When undoped CsIO3 (R3m) is measured, the band gap is 4.2 eV (powder). Neutral interstitial iodine in cesium iodate (R3m) (35-atom host supercell) was studied in HSE (remark: doubtful), where its computed largest gap near E_F equals 2.155 eV.

a (010)-oriented ordered Hf₀.₅Ti₀.₅O₂ surface (Pc) (4.7 Å thick) was studied in GGA-PBE, where its electron affinity χ equals 3.96 eV.

Within AM05, a (101̄0)-oriented CoNi surface (R3̄m) (4.9 Å thick) (remark: doubtful: it includes the strain energy of another functional's geometry) is found to have a surface energy per unit area of 3.24 J/m².

Within HSE, a nanosheet of BrPTi (remark: doubtful) is found to have a valence band maximum below the vacuum level of 6.10 eV.